First-principles data

DFT-LDA gives PdTe2Se3 [Pm] a density of states within about 0.4 eV of the Fermi level of 0.390 states/eV per atom.
GGA-PBEsol predicts that CaGaAlS4 [P4/nbm] has a long-wavelength refractive index (mean over directions) of 2.390 and a birefringence (extraordinary less ordinary index) of 0.225.
GGA-PBEsol gives Ba4MgCdBi4 [Cm] a volume of 38.7 Å³/atom.
GGA-PBEsol predicts that Ti3Mo [Immm] has a transverse speed of sound in a polycrystal of 2.911 km/s and an elastic Debye temperature of 385.2 K. In the lab, Ti0.75Mo0.25 (alloy, bcc (β), Im-3m) shows a Debye temperature of 320 K (calorimetric, low-temperature specific heat).
r²SCAN+SOC gives TaW2Nb2 [I4/mmm] a formation energy of -0.05 eV/atom.
GGA-PBEsol gives In3Ga2Al2Sb7 [R3m] a formation energy of -0.08 eV/atom.
RS-DDH predicts that InAsO3 [R3m] has a calculated smallest direct gap of 6.019 eV.
r²SCAN gives Hf2ZrN [Immm] a density of states within about 0.2 eV of the Fermi level of 0.533 states/eV per atom, a mean Fermi velocity of 3.436 10⁵ m/s, a Drude plasma energy (mean over directions) of 3.526 eV and a resistivity times mean free path, ρλ (mean over directions) of 17.25 10⁻¹⁶ Ω m².
GGA-PBEsol gives NaTl3Br4 [Cmmm] (uniaxial strain ∥ [010]: +3%, transverse dimensions constant) an energy relative to the unstrained cell of 3.799 meV/atom and a uniaxial stress, positive in tension of 1.130 GPa.
HSEsol gives Hg2GeTe4 [I-4] a calculated band gap of 0.79 eV. Experimentally, it has a band gap of 0.4 eV (polycrystal, Goldsmid-Sharp estimate from the measured Seebeck maximum).
PBEsol+D3(BJ)-ATM predicts that GaAlBP3 [Imm2] (remark: doubtful) has a static dielectric constant of 11.8.
HSE06+D3 gives HgAlSF [P3m1] a calculated smallest direct gap of 2.211 eV.
HSE predicts that Au2In2BiSb [R3m] has a volume of 25.8 Å³/atom.
SevenNet-l3i5 (machine-learned potential) gives rhombohedral potassium niobate (under +1.5% shear between [11-20] and [1-100]) an energy relative to the unstrained cell of 0.532 meV/atom and a shear stress of 0.835 GPa.
r²SCAN gives CsYIn2I4Br2 [P1] (-1% strain applied along the [001] axis) a lowest optical phonon at the zone centre (negative if imaginary) of 25.15 cm⁻¹ and a long-wavelength refractive index (mean over directions) of 1.963.
rev-vdW-DF2 predicts that perovskite potassium tantalate (+2% strain applied along the [111] axis) has a volume of 12.8 Å³/atom. In the lab, unstrained KTaO3 (Pm-3m) shows a volume of 12.69 Å³/atom (298 K, diffraction).
r²SCAN+rVV10 predicts that sodium tin trichloride [Cmc21] (cell parameters taken from NaSnBr3) has a mean distance to the nearest neighbour of 2.746 Å and a mean distance from the Cl site to its first shell of neighbours of 2.920 Å.
MACE-MPA-0 (machine-learned potential) predicts that Sc2CoRu2Ir [C2/m] has a volume of 15.9 Å³/atom.
PET-OMat-S (machine-learned potential) predicts that Ti4RhPd [P4/mmm] has an elastic constant C44 of 80.09 GPa, a Poisson's ratio (Hill average) of 0.317, a longitudinal speed of sound in a polycrystal of 5.635 km/s, a transverse speed of sound in a polycrystal of 2.914 km/s and an elastic Debye temperature of 387.1 K.
DFT-LDA gives Hg2Zn2S3Se [P3m1] a formation energy of -0.59 eV/atom.
GGA-PBEsol predicts that W2RuNi [Pmm2] has a bulk modulus of 306 GPa.
HSE gives Lu2ZrN3 [P-3m1] (cell parameters taken from Y2ZrN3) a density of states within about 0.2 eV of the Fermi level of 0.152 states/eV per atom.
HSE predicts that Al2Cu [C2/m] has a density of states within about 0.2 eV of the Fermi level of 0.258 states/eV per atom.
r²SCAN predicts that ZnInAlS4 [I-4] ((100) plane strained biaxially by -1.5%) (remark: without LO-TO splitting) has a highest zone-center phonon frequency of 455 cm-1.